First-principles data

tetragonal trinickel phosphide (+2.4% uniaxial strain along [001]) was studied in DFT-PBEsol, where its volume equals 10.6 Å³/atom. Experimentally, unstrained Ni3P (I-4) has a volume of 10.98 Å³/atom (diffraction).
ordered Ca2AsCl0.5I0.5 (R-3m) (R-3m order with 20% unlike pairs) was studied in DFT-r2SCAN, where its volume equals 29.7 Å³/atom.